Rh3Ni3Ru2Al8 (P4/mmm, no. 123), (001) biaxial strain, ε = +0.5%
functional: DFT (r2SCAN)
average volume per atom: 13 Å³/atom

CaLaMn4Ge4 (P4/mmm, no. 123)
functional: DFT (PBEsol)
average volume per atom: 17 Å³/atom

GdAu6Si2 (P4/mmm)
functional: SCAN+rVV10
remark: doubtful: it relaxed to a cell whose proportions differ from the given one's by over 8%
average volume per atom: 18 Å³/atom

Ba2CuPd3Zn4 (C222, no. 21), uniaxially strained by +2% along [100]
functional: hybrid DFT (HSE06)
average volume per atom: 22 Å³/atom

YRu (Pm-3m, no. 221)
functional: SCAN
average volume per atom: 19 Å³/atom

ScTiCoIn (P4mm, no. 99)
functional: DFT-LDA
average volume per atom: 16 Å³/atom

α-cristobalite silica
functional: rigid-ion Morse (force field)
average volume per atom: 13 Å³/atom
experimental value: volume 14.27 Å³/atom (diffraction)

C6H11NO5 (P1, no. 1)
functional: HSE06+D3
average volume per atom: 8 Å³/atom
experimental value: volume 8.15 Å³/atom (150 K, diffraction)

PuTl3 (Pm-3m), +4.5% biaxial strain in the (111) plane
functional: DFT-LDA
average volume per atom: 26 Å³/atom

C2HI5 (Pnma, no. 62), at a pressure of 1.5 GPa
functional: r2SCAN+rVV10+SOC
average volume per atom: 28 Å³/atom

CH6N4O4 (P21/c, no. 14), at a pressure of 6 GPa
functional: r2SCAN+D3(BJ)
average volume per atom: 7 Å³/atom
experimental value: CH6N4O4 (P21/c) at ambient pressure: volume 9.09 Å³/atom (296 K, diffraction)

LiCr11O17 (R3m, no. 160)
functional: PBE+U
average volume per atom: 13 Å³/atom